{"formula": "Mg2CdZnO4", "sg": "P-4m2", "xc": "OFR2", "average volume per atom [Å³/atom]": 12.8}
{"formula": "InGa4As5", "sg": "#160", "xc": "HSE", "calculated smallest direct gap [eV]": 0.830, "expt.": "Ga0.8In0.2As (alloy, F-43m): band gap 1.13 eV (film, 300 K, direct; epitaxial single crystal on (100) GaAs, n = 1e17-1e18 cm-3, electroreflectance)"}
{"formula": "WPtCu", "sg": "#129", "xc": "PET-OMat-S (machine-learned potential)", "remark": "without LO-TO splitting", "top zone-centre optical mode [cm-1]": 221}
{"formula": "LiAg2In3O6", "sg": "C2/m", "xc": "r²SCAN", "calculated smallest direct gap [eV]": 1.200}
{"formula": "AgInAt4", "sg": "#82", "case": "-1.6% biaxial strain in the (001) plane", "xc": "r²SCAN", "(001) out-of-plane strain [%]": 1.825}
{"formula": "MgScPtCu", "sg": "#216", "xc": "GGA-PBEsol", "formation energy from the elements [eV per atom]": -0.66}
{"formula": "Sc3InN4", "sg": "Cmmm", "case": "+1.5% biaxial strain in the (001) plane", "xc": "PET-MAD-S 1.6 (machine-learned potential)", "energy difference ΔE with respect to the unstrained lattice [meV per atom]": 6.982, "⟨σ_∥⟩ (tension positive) [GPa]": 6.238}
{"formula": "Fr2Na3Br4Cl", "sg": "#12", "xc": "HSE", "remark": "doubtful: it includes the strain energy of another functional's geometry", "mixing enthalpy with respect to C2/m Fr2Na3Br5 and C2/m Fr2Na3Cl5 [meV per atom]": -2.018}
{"formula": "Hf2N2Te", "sg": "#71", "xc": "WC", "average volume per atom [Å³/atom]": 18.8}
{"formula": "PtTe", "sg": "R-3m", "case": "+1.6% biaxial strain in the (0001) plane, other dimensions held", "xc": "HISS", "calculated E_g [eV]": 0.00, "expt.": "unstrained PtTe (R-3m): band gap 0 eV (a metal, no gap)"}
{"formula": "RbNaZn2Sb2", "sg": "#164", "xc": "LDA (VWN)", "calculated E_g [eV]": 0.35}
{"formula": "Al6MoWCo4", "sg": "#139", "xc": "revTPSS", "net magnetic moment μ [Bohr magnetons per atom]": 0.11}